{"compound": "ZrCrP", "space_group": "Pnma, no. 62", "method": "DFT (PBE)", "density [g/cm³]": 6.44, "energy above competing phases [meV/atom]": 4, "cohesive energy [eV/atom]": 5.55, "states at Fermi level [per eV per atom]": 0.51}
{"compound": "LiVCl3", "space_group": "R-3, no. 148", "method": "r2SCAN+U+rVV10", "density [g/cm³]": 2.80, "energy above competing phases [meV/atom]": 16}
{"compound": "thallium tantalum selenide", "space_group": "I-43m, no. 217", "method": "HSEsol", "calculated least direct gap [eV]": 2.70, "density [g/cm³]": 7.64, "energy above competing phases [meV/atom]": -29}
{"compound": "AgMoF8", "space_group": "P4/n", "method": "r2SCAN+U", "energy of formation [eV per atom]": -2.1}
{"compound": "La2CeO5", "space_group": "C2/c, no. 15", "method": "DFT (r2SCAN)", "net moment [μB per atom]": 0.0}
{"compound": "NaBaAs", "space_group": "P4/nmm", "method": "DFT (r2SCAN)", "energy of formation [eV per atom]": -1.1}
{"compound": "YBiTeSe2", "space_group": "R3m", "method": "r2SCAN+rVV10", "density [g/cm³]": 6.41, "energy above competing phases [meV/atom]": 34, "cohesive energy [eV/atom]": 4.19}
{"compound": "calcium monoaluminate", "space_group": "Fd-3m, no. 227", "method": "r2SCANh", "volume [Å³ per atom]": 11, "experiment": "CaAl2O4 (P21/c): volume 12.73 Å³/atom (diffraction)"}